{"compound": "W2S3Te", "space_group": "Pmn21", "method": "PBE+D3(BJ)", "cell volume per atom [Å^3/atom]": 19.2}
{"compound": "ordered Zn0.5Cd0.5O", "space_group": "P4/mmm", "method": "MACE-MPA-0 (machine-learned potential)", "cell volume per atom [Å^3/atom]": 12.1}
{"compound": "Y2Ga3Al3N8", "space_group": "Pm", "method": "GGA-PBEsol", "cell volume per atom [Å^3/atom]": 12.5}
{"compound": "TaWCN", "space_group": "Cm", "method": "GGA-PBEsol", "cell volume per atom [Å^3/atom]": 10.5}
{"compound": "CsPbBr3", "space_group": "I4/mcm", "method": "DFT-LDA", "cell volume per atom [Å^3/atom]": 37.0, "measured": "CsPbBr3 (Pnma): volume = 39.83 Å³/atom (diffraction)"}
{"compound": "Ca2CrMoO8", "space_group": "I-4m2", "method": "GGA-PBE", "remark": "doubtful", "cell volume per atom [Å^3/atom]": 14.8}
{"compound": "Mg2ZnO3", "space_group": "P-3m1", "method": "rigid-ion Morse (force field)", "cell volume per atom [Å^3/atom]": 9.4}
{"compound": "Sc3AlN4", "space_group": "R-3m", "method": "GGA-PBEsol", "cell volume per atom [Å^3/atom]": 10.4}
{"compound": "AlV3", "space_group": "Fm-3m", "method": "DFT-LDA", "cell volume per atom [Å^3/atom]": 13.1}
{"compound": "Y2HfB6", "space_group": "R-3m", "method": "PET-OMAD-S (machine-learned potential)", "cell volume per atom [Å^3/atom]": 11.1}
{"compound": "ordered Cd0.5Zn0.5Se", "space_group": "P-4m2", "method": "GGA-PBE", "cell volume per atom [Å^3/atom]": 26.6}
{"compound": "GeSb2Se2Te2", "space_group": "R3m", "method": "rev-vdW-DF2", "cell volume per atom [Å^3/atom]": 28.5}
{"compound": "Sn2GePb", "space_group": "P3m1", "method": "r²SCAN", "cell volume per atom [Å^3/atom]": 33.6}
{"compound": "ordered ZnS0.5Te0.5", "space_group": "P-4m2", "method": "Stillinger-Weber (force field)", "cell volume per atom [Å^3/atom]": 24.2}
{"compound": "NaLiSr6Ir2O12", "space_group": "R32", "method": "MACE-MPA-0 (machine-learned potential)", "cell volume per atom [Å^3/atom]": 14.3}
{"compound": "ZrGeO4", "space_group": "F222", "method": "MACE-MPA-0 (machine-learned potential)", "cell volume per atom [Å^3/atom]": 13.0, "measured": "ZrGeO4 (I41/a): volume = 10.41 Å³/atom (diffraction)"}
{"compound": "Al2SbP", "space_group": "P-4m2", "method": "PET-OMAD-S (machine-learned potential)", "cell volume per atom [Å^3/atom]": 24.4}
{"compound": "Al4C2SO", "space_group": "Pm", "method": "MACE-MPA-0 (machine-learned potential)", "cell volume per atom [Å^3/atom]": 14.6}
{"compound": "In9AlGa2As12", "space_group": "Cm", "method": "MACE-MPA-0 (machine-learned potential)", "cell volume per atom [Å^3/atom]": 28.2}
{"compound": "PtAuIn4", "space_group": "R-3m", "method": "GGA-PBE", "cell volume per atom [Å^3/atom]": 23.6}
{"compound": "CoAgCu", "space_group": "P2_1/m", "method": "EAM (force field)", "cell volume per atom [Å^3/atom]": 13.7}
{"compound": "CuO", "space_group": "P63mc", "method": "MACE-MPA-0 (machine-learned potential)", "remark": "doubtful: it relaxed to a cell whose proportions differ from the given one's by over 8%", "cell volume per atom [Å^3/atom]": 11.5, "measured": "CuO (C2/c): volume = 10.13 Å³/atom (diffraction)"}
{"compound": "ordered Sn0.5Ge0.25Si0.25", "space_group": "P3m1", "method": "PET-OMat-S (machine-learned potential)", "cell volume per atom [Å^3/atom]": 29.0}
{"compound": "rock-salt rubidium hydride", "space_group": "Fm-3m", "method": "GGA-PBEsol", "cell volume per atom [Å^3/atom]": 26.0, "measured": "volume = 27.50 Å³/atom (diffraction)"}
{"compound": "SiSn", "space_group": "P63mc", "method": "GGA-PBEsol", "cell volume per atom [Å^3/atom]": 26.9}
{"compound": "HfV2H4", "space_group": "I41/a", "method": "optB86b-vdW", "cell volume per atom [Å^3/atom]": 8.1}
{"compound": "InAlAsBi", "space_group": "R3m", "method": "GGA-PBE", "cell volume per atom [Å^3/atom]": 31.3}
{"compound": "Mo2SbS2", "space_group": "P2_1/m", "method": "GGA-PBE", "cell volume per atom [Å^3/atom]": 19.3, "measured": "volume = 18.68 Å³/atom (diffraction)"}
{"compound": "YBi3Se4", "space_group": "Pm-3m", "method": "MACE-MPA-0 (machine-learned potential)", "cell volume per atom [Å^3/atom]": 28.1}
{"compound": "Fe5Co", "space_group": "Cmmm", "method": "MEAM (force field)", "cell volume per atom [Å^3/atom]": 11.6}
{"compound": "WAlN2", "space_group": "P3m1", "method": "SevenNet-0 (machine-learned potential)", "cell volume per atom [Å^3/atom]": 11.6}
{"compound": "L12-ordered Au3Cu", "method": "EAM (force field)", "cell volume per atom [Å^3/atom]": 15.3, "measured": "volume = 15.76 Å³/atom (diffraction)"}